roquesite (CuInS₂) | MACE-MPA-0 (machine-learned potential) | mean atomic volume 22 A^3/atom; vs expt.: volume = 21.04 Å³/atom (diffraction)
Al2PAs (space group P3m1) | PBE | calculated band gap 1.7 eV
PbCdS2 (space group R3m), on the lattice of PbCdSe2 | HSE06@PBE | calculated min. direct gap 2.351 eV
Al3PAs2 (space group I-4m2) | PET-OMat-S (machine-learned potential) (remark: without LO-TO splitting) | highest-frequency Γ mode without LO–TO splitting 418 cm⁻¹
hexagonal MoVS₄ (space group P6̄m2), at a pressure of 2 GPa | rev-vdW-DF2 | density of states N(E) averaged over approximately EF ± 0.2 eV 0.383 states/eV per atom | spin polarisation near the Fermi level -31.77 % | maximum site-projected spin moment 0.583 μ_B
Ag2InSn (space group P3m1), +0.8% biaxial strain in the (0001) plane | PBEsol | a-axis lattice constant 3.168 Å | unit-cell parameter c 19.50 Å | calculated density 8.804 g/cm3 | mean nearest-neighbor separation 2.941 Å | shortest center-to-vertex distance in the Sn coordination polyhedron 2.975 Å | longest Sn bond length in the first coordination shell 3.475 Å
Ni₃In₂S₂ shandite, +1.5% [0001] uniaxial strain | PBEsol | density of states N(E) averaged over approximately EF ± 0.2 eV 0.518 states/eV per atom
WP2 (space group C2/m), +3% uniaxial strain along [001] | PBEsol | density of states N(E) averaged over approximately EF ± 0.2 eV 0.231 states/eV per atom | ΔE vs. the undeformed cell 12.18 meV atom⁻¹ | stress along the uniaxial loading direction (positive for tension) 9.168 GPa